- Sn2Mn3S2 in R-3m: WC maximum site-projected spin moment 1.700 μB
- Cu7In in Fm-3m: GFN1-xTB (tight binding) compression modulus 78 GPa
- Al3PtTi2 in P63/mmc: MACE-MPA-0 (machine-learned potential) stiffness matrix element C44 67.00 GPa, νH 0.269, longitudinal sound velocity vl (polycrystalline) 5.739 km s⁻¹, vt (polycrystal) 3.226 km s⁻¹, Debye temperature from elastic constants 425.0 K
- Ti2Gd2O7 in C2/m: rigid-ion Morse (force field) compression modulus 98 GPa; vs lab value: Ti2Gd2O7 (Fd-3m): bulk modulus 176 GPa (high-pressure X-ray diffraction)
- C4H6N6Se3 in C2/c: DFT-LDA (remark: doubtful: it includes the strain energy of another functional's geometry) formation energy from the elements -0.11 eV per atom
- CrTaTi4B4 in P3m1, lattice parameters set to Ti4TaCrC4 values: HISS calculated band gap 0.00 eV
- AuCu2GaTe4 in Pmm2: HSE06 hybrid DFT calculated band gap 0.00 eV
- AlHfS2 in R-3m: DFT (PBEsol) (remark: without LO-TO splitting) ω_max(Γ) 362 cm-1
- TiLi2Na2S2O2 in C2/m: TASK electron effective mass 2.45 m₀
- V5Si in Cmmm, -1% biaxial strain in the (001) plane: DFT (PBEsol) calculated band gap 0.00 eV
- PtLaSbO6 in P312, -2.4% (10-10) biaxial strain, out-of-plane dimension fixed: SevenNet-l3i5 (machine-learned potential) E(ε) − E(0) 15.47 meV atom⁻¹, avg. in-plane stress (+ = tension) -7.559 GPa
- C7H5Br2NO2 in P-1, ε_[001] = -1.5%, uniaxial: r2SCAN+D3(BJ) calculated minimum direct band gap 2.950 eV